Computed values

When ThRhAlSi (Cmcm) is calculated with DFT-r2SCAN, the net spin moment is 0.00 μB per atom. We ran DFT-r2SCAN on Tl2Bi2TeSe3 (R3m) and found that its net spin moment is 0.00 μB per atom. We ran DFT-r2SCAN on BaAc2PtO5 (P4/mbm) and found that its formation energy is -2.84 eV/atom. We ran DFT-r2SCAN on PtCdIn (P4/nmm) and found that its atomic volume is 21.9 A^3/atom. We ran phonons at Γ and the response to a field (r²SCAN+rVV10) on PtGeTe (Pca21) (temperature: 600, bands: hse06, carriers: holes, doping: 19) and found that its static permittivity entered in the AMSET transport calculation is 30.8 and its effective PO phonon energy ħω_PO is 24 meV. When ZrSiTe (P4/nmm) (wavelength: 633, thickness: 10) is calculated with DFT-PBE, the chroma C* is 4, the planar-surface α_s is 57 %, the daylight transmission through a film of thickness 10 nm is 31 % and the photon-energy span of the hyperbolic band is 0.29 eV. We ran DFT-r2SCAN on NaPS3 (R3c) and found that its ρ is 1.93 g/cc, its ΔE vs. competing phases is 69 meV atom⁻¹ and its E_coh per atom is 3.29 eV/atom. When NaGeBrF2 (P21/m) is calculated with DFT-HSE06, the calculated minimum direct band gap is 4.94 eV. When Zn2Ga2Te5 (Imm2) is calculated with DFT-r2SCAN, the net spin moment is 0.00 μB per atom. We ran DFT-r2SCAN on Ba2FeTaO6 (R-3m) and found that its ρ is 7.50 g/cc, its ΔE vs. competing phases is -37 meV atom⁻¹ and its E_coh per atom is 6.30 eV/atom. When HBO2 (R-3m) is calculated with DFT-HSE06, the net spin moment is 0.00 μB per atom. When LaTaON2 (alloy, C2/m) is measured, the static permittivity is 200. When LaTaON2 (Pmc21) is calculated with DFT-r2SCAN, the static dielectric constant ε_0 is 103.0. When Li2AuP (C2/c) is calculated with r²SCAN+rVV10, the formation energy is -0.62 eV/atom. When NbFeP (Pnma) is calculated with DFT-r2SCAN, the current spin polarization P (majority minus minority) is 0.0 %, the minimum plasma frequency over all directions is 1.56 eV, the highest Drude plasma frequency along any direction is 2.03 eV, the ρ_0λ is 38.5 10⁻¹⁶ Ω m², the best-axis resistivity scaling figure of merit ρ_0 × λ is 31.3 10⁻¹⁶ Ω m² and the ρλ along the worst axis is 49.8 10⁻¹⁶ Ω m². We ran r²SCAN+rVV10 on TlPb2S2Cl (I4/mmm) and found that its ρ is 7.05 g/cc and its E_coh per atom is 3.48 eV/atom. As measured, Sb4O6 (phase not stated) has a formation enthalpy of -1441 kJ/mol (298.15 K). We ran r²SCAN+rVV10 on Sb2O3 (Ama2) and found that its formation energy is -1.42 eV/atom.